Computed values

Q: What does r2SCAN+rVV10 fit to orders, mean field give for trigonal Cr2Se2BrCl (space group P3m1) (transition: Curie)?
A: The mean-field TC from exchange constants fitted to the energies of magnetic configurations is 563 K.

Task: estimate the DFT (PBE) result for cubic Sr3CaF8 (space group Pm-3m).
Answer: crystallographic density Dx 3.93 g/cm3 and cohesive energy (E_coh) 5.25 eV atom⁻¹

Task: estimate the DFT (PBE) result for orthorhombic Ba2EuMg3Ag3 (space group Amm2).
Answer: shear modulus 12 GPa and E-modulus 31 GPa

Q: What does r2SCAN+U give for monoclinic Na5Cr3F14 (space group P2_1/c)?
A: The atomic volume is 12.3 Å3/atom.
Measurements on it find a volume of 12.55 Å³/atom (293 K, diffraction).

Task: estimate the DFT (r2SCAN) result for Nb2BN (space group Cmcm).
Answer: bulk modulus B 299 GPa

Q: What does DFT (PBE) give for Lu4(CN2)3Cl6 (space group P1)?
A: The crystallographic density Dx is 3.97 g/cm3, the formation energy ΔEcp relative to the most competing phases is 6 meV atom⁻¹ and the cohesive energy (E_coh) is 5.64 eV atom⁻¹.

Task: estimate the DFT (r2SCAN) result for monoclinic BaIn2Ge6 (space group P2/m).
Answer: calculated bandgap energy 0.00 eV

Q: What does DFT (PBE) give for rhombohedral Be2(BO3)Br (space group R32)?
A: The net spin moment is 0.00 μB/atom.

Task: estimate the DFT (r2SCAN) result for orthorhombic (NH4)2(Br3)Br (space group P222_1).
Answer: electronic part of the relative permittivity at the r²SCAN level 3.45

Q: What does hybrid DFT (HSE06) give for rhombohedral RbNaSi2H6 (space group R-3)?
A: The calculated bandgap energy is 3.56 eV.

Task: estimate the r2SCAN+U+rVV10 result for monoclinic iron trihydroxide (space group Cc).
Answer: net spin moment 0.00 μB/atom

Q: What does DFT (PBE) give for hexagonal Li6B7C5 (space group P-62m)?
A: The bulk modulus B is 140 GPa.

Q: What does DFT (r2SCAN) give for tetragonal BaGaSn2 (space group I4/mmm)?
A: The crystallographic density Dx is 5.86 g/cm3, the cohesive energy (E_coh) is 3.26 eV atom⁻¹ and the total density of states (TDOS) at EF is 0.40 per eV per atom.

Task: estimate the DFT (r2SCAN) result for tetragonal Mo4TcGeB2 (space group I4/mcm).
Answer: bulk modulus B 275 GPa

Task: estimate the DFT (r2SCAN) result for NaLiMg3Sn2 (space group Ima2).
Answer: net spin moment 0.00 μB/atom

Q: What does DFT (PBE) give for ThCoSi (space group Immm)?
A: The net spin moment is 0.00 μB/atom.

Task: estimate the DFT (r2SCAN) result for rhombohedral Mn2FeCrO6 (space group R3).
Answer: crystallographic density Dx 5.29 g/cm3 and cohesive energy (E_coh) 5.19 eV atom⁻¹

Q: What does DFT (r2SCAN) give for cubic LiMnCoGe (space group F-43m)?
A: The crystallographic density Dx is 6.76 g/cm3, the cohesive energy (E_coh) is 3.54 eV atom⁻¹ and the total density of states (TDOS) at EF is 0.44 per eV per atom.

Task: estimate the r2SCAN linear response result for BaMn3O4 (space group Pmn21) (transition: Curie).
Answer: Curie-Weiss temperature from linear response -814 K

Task: estimate the DFT (r2SCAN) result for GaGe2 (space group Imm2).
Answer: Ge p-projected N(EF) 0.250 per eV per atom of any kind

Task: estimate the r2SCAN+rVV10 result for tetragonal germanium ditelluride (space group I-42d).
Answer: atomic volume 33.8 Å3/atom

Q: What does r2SCAN+U+rVV10 give for Ruddlesden-Popper Sr3Fe2O6?
A: The crystallographic density Dx is 5.19 g/cm3 and the formation energy ΔEcp relative to the most competing phases is -23 meV atom⁻¹.

Q: What does DFT (r2SCAN) give for tetragonal Ca4Pd3Si13 (space group P4mm)?
A: The crystallographic density Dx is 3.95 g/cm3, the cohesive energy (E_coh) is 4.47 eV atom⁻¹ and the total density of states (TDOS) at EF is 0.23 per eV per atom.

Task: estimate the r2SCAN+rVV10 result for trigonal AgScSe2 (space group P-3m1).
Answer: crystallographic density Dx 6.02 g/cm3 and cohesive energy (E_coh) 4.48 eV atom⁻¹
As measured, AgScSe2 (orthorhombic, AgErSe2 type, P212121) has a density of 5.33 g/cm³ (X-ray density).